Calculated properties

According to r2SCAN, orthorhombic Mn2SiN3 in Cmc21 has a largest atomic moment of 3.50 μB, a magnetisation of 0.00 T, a size of the spin polarisation at Fermi level of 0.00 % and a lead of parallel spins over the best other order of -249 meV per magnetic atom.

At the revTPSS level, monoclinic nickel antimonide (Ni2Sb) in C2/m shows a volume of 14.6 Å³/atom.

According to r²SCAN+rVV10, tetragonal intermetallic NaIr3GaAl2 in P4/nmm has a net moment of 0.00 μB/atom.

At the r²SCAN+rVV10 level, hexagonal holmium erbium boride (Ho2ErB6) in P6/mmm shows a density of 8.83 g/cm³ and a states at Fermi level of 0.277 per eV per atom.

At the r²SCAN+rVV10 level, tetragonal SrY6ThON7 in P4/mmm shows a bulk modulus of 160 GPa.

According to r²SCAN, from the Fermi surface, monoclinic lithium titanium tantalum nitride (LiTiTa3N5) in C2 has a mean plasma frequency of 0.88 eV.

According to HSE06, tetragonal BaAgHgAlS4 in I-4 has a calculated band gap of 1.24 eV.

At the r2SCAN level, rhombohedral lanthanum gold oxide (LaAuO2) in R-3m shows a net moment of 0.00 μB/atom.

At the r2SCAN level, monoclinic Zn2Sn2As3N in C2 shows a bulk modulus of 75 GPa.

According to r2SCAN, tetragonal Au2InGaAlSn in P-4m2 has a net moment of 0.00 μB/atom.

According to PBEsol, monoclinic lithium copper nickel telluride (Li2Cu12Ni2Te15) in Pm has an energy of formation of -0.07 eV/atom.

According to r²SCAN+rVV10, tetragonal cesium calcium fluoride (Cs2CaF4) in I4/mmm has a calculated band gap of 7.03 eV.

At the HSE06 with spin-orbit coupling level, B4AsP3 in Pmn21 shows a calculated band gap of 1.67 eV.

According to r2SCAN, the (221) surface plane of tetragonal yttrium iron phosphide (YFe4P2) in P42/mnm has a surface energy of 1.64 J/m2.

According to r2SCAN, AgCu3Al4O8 in R-3m has an electronic permittivity by r2SCAN of 5.25.

According to r2SCAN, a (010)-oriented orthorhombic intermetallic WIr2 surface in Pnma (slab: large) has an adsorption energy of H2O by r2SCAN of -0.95 eV, an adsorption energy of NH3 by r2SCAN of -1.41 eV and an adsorption energy of H2O less that of NH3 by r2SCAN of 0.45 eV.

According to r2SCAN, Mn5Ga2Si in I4/mmm (remark: the magnetic order is undecided) has a largest atomic moment of 3.53 μB, a magnetisation of 0.76 T, a size of the spin polarisation at Fermi level of 20 % and a lead of parallel spins over the best other order of -59 meV per magnetic atom.

According to HSE06, Cu2S in P6322 has a calculated band gap of 0.00 eV. In the lab, Cu2S (chalcocite, orthorhombic) shows a band gap of 1.2 eV (direct).

According to r2SCAN, NaLiBe3O4 in C2/m has a net moment of 0.00 μB/atom.

At the r²SCAN+U+rVV10 level, monoclinic Cu5Al5GeO12 in Pm shows a depth of a free layer's highest filled level below the vacuum's of 7.80 eV, a step in the vacuum level across a free layer of 0.00 eV, a calculated excess of a free layer's band gap over the crystal's of 0.06 eV, a net moment of a free layer of 0 μB per nm² and an exfoliation energy of 23.7 meV/Å².

According to r2SCAN, monoclinic chromium molybdenum oxide (Cr2Mo3O12) in C2/c has a net moment of 0.00 μB/atom.

At the HSE06 level, hexagonal strontium magnesium oxide (SrMgO2) in P63/mmc shows a calculated least direct gap of 4.82 eV, a calculated band gap with spin-orbit coupling of 4.82 eV, a density of 4.68 g/cm³ and an energy above competing phases of 223 meV/atom.

At the G0W0@r²SCAN (with r²SCAN's spin-orbit coupling added) level, rhombohedral BiSc(BO3)2 in R-3 shows a calculated least direct gap by G0W0 with spin-orbit coupling of 5.51 eV and a calculated excess of the least direct gap over the band gap by G0W0 with spin-orbit coupling of 0.27 eV.

According to a hybrid's calculation of manganese's light (HSE06 ΔSCF on r²SCAN+U's structure, scaled to measurement), tetragonal Mg6Zn5In2Sb2O18F2 in I-4 has an energy of Mn²⁺'s emission of 2.26 eV.

According to r2SCAN, RbZrAsSe in R3m has a bulk modulus of 47 GPa.

At the RPBE level, a (100)-oriented rocksalt YTe surface (slab: large) shows an adsorption energy of H by RPBE of 0.15 eV.

At the r2SCAN level, monoclinic Ge3Se4 in C2/m shows a net moment of 0.00 μB/atom.

According to r2SCAN, Pd5Hg in Cm has a shear modulus of 43 GPa and a Young's modulus of 120 GPa.

At the r2SCAN level, rhombohedral GeO2 in R-3 shows a density of 3.48 g/cm³, an energy above competing phases of 84 meV/atom and a cohesive energy of 4.92 eV/atom. When GeO2 (amorphous) is measured, the density is 3.667 g/cm³. When GeO2 (tetragonal, P42/mnm) is measured, the cohesive energy is 4.9919 eV per atom (0 K).

According to r2SCAN, dilute-limit Cu incorporation in orthorhombic intermetallic TaFeCo in Imma has a heat of solution of Cu of 0.14 eV, a heat of solution of Cu at saturation of 0.14 eV, a change of volume by one atom of Cu of 0.7 Å³ and an excess of the heat at saturation over that from the element of 0.00 eV.

According to r2SCAN, trigonal copper zinc oxide (Cu2ZnO2) in P3121 has a density of 6.16 g/cm³, an energy above competing phases of 130 meV/atom and a cohesive energy of 3.82 eV/atom.

According to r2SCAN, a (010)-oriented orthorhombic Cs2B3C13 surface in Pmm2 has a work function of 0.51 eV.